DFT results

According to MACE-MPA-0 (machine-learned potential), AuPd2Sn2 (C2/m) has a V/N of 20.4 Å3/atom.
According to PBEsol, CGe6Si (P3m1) (+1.5% isotropic strain within the (0001) plane) has a V/N of 20.1 Å3/atom.
At the optB86b-vdW level, CoCuNiSn2 (P3m1) (+2% isotropic strain within the (11-20) plane) shows a V/N of 16.1 Å3/atom.
At the PET-MAD-S 1.6 (machine-learned potential) level, matlockite-type BaFI shows a V/N of 29.2 Å3/atom. In experiments on it, the volume is 28.74 Å³/atom (diffraction).
According to PBEsol, scheelite-type ScVO4 (I41/a) (-0.75% biaxial strain in the (001) plane) has a V/N of 10.2 Å3/atom. Experiment gives unstrained ScVO4 (I41/amd) a volume of 11.79 Å³/atom (296 K, diffraction).
According to MACE-MPA-0 (machine-learned potential), MgZr2Sn (I4/mmm) has a V/N of 21.7 Å3/atom.
According to r²SCAN, CsNbRb2Se3Te (Cm) (+3% uniaxial strain parallel to [010]) has a V/N of 40.4 Å3/atom.
According to r²SCAN, BBa2IN2 (R-3m) has a V/N of 27.3 Å3/atom.
At the r²SCAN+D3(BJ) level, AsAuSe (Cm) shows a V/N of 21.2 Å3/atom.
According to r²SCAN, MoW3 (Immm) (-2% biaxial strain in the (010) plane) has a V/N of 15.5 Å3/atom.
At the MACE-MPA-0 (machine-learned potential) level, CuSi2Zr (P4/nmm) shows a V/N of 15.5 Å3/atom.
According to HISS, Al4MgSr (P6/mmm) (+1% uniaxial strain parallel to [11-20]) has a V/N of 22.4 Å3/atom.
At the PBEsol level, Zr2TaMo3 (P2/m) shows a V/N of 17.4 Å3/atom.
At the optB88-vdW level, GaGeKSSe3 (P1) shows a V/N of 28.8 Å3/atom.
At the r²SCAN level, CuMoPtTa (Pmmm) shows a V/N of 15.0 Å3/atom.
According to r²SCAN+rVV10, Pt3S2Se4 (P3m1) has a V/N of 20.3 Å3/atom.
At the optB86b-vdW level, NbO4Y (P2/c) shows a V/N of 12.3 Å3/atom. In the lab, NbO4Y (C2/c) shows a volume of 12.36 Å³/atom (diffraction).
According to HSE06, CaF6Hf (Fm-3m) has a V/N of 19.4 Å3/atom.
According to HSE06, CaAu2GaGe (I4mm) has a V/N of 20.6 Å3/atom.
According to SevenNet-l3i5 (machine-learned potential), Lu2OSeF2 (R-3m) has a V/N of 14.8 Å3/atom.
According to LDA, Hf4InNb4Zn (Cmmm) has a V/N of 18.4 Å3/atom.
At the HSE06 level, NSr (C2/m) shows a V/N of 21.7 Å3/atom.
At the rVV10 level, orthorhombic Sb2Se3 (Pnma) (-1% isotropic strain within the (010) plane) shows a V/N of 28.4 Å3/atom. When unstrained Sb2Se3 (Pnma) is measured, the volume is 27.09 Å³/atom (diffraction).
According to PBE0-1/3+SOC, Ag2GeS2Te (Imm2) has a V/N of 25.4 Å3/atom.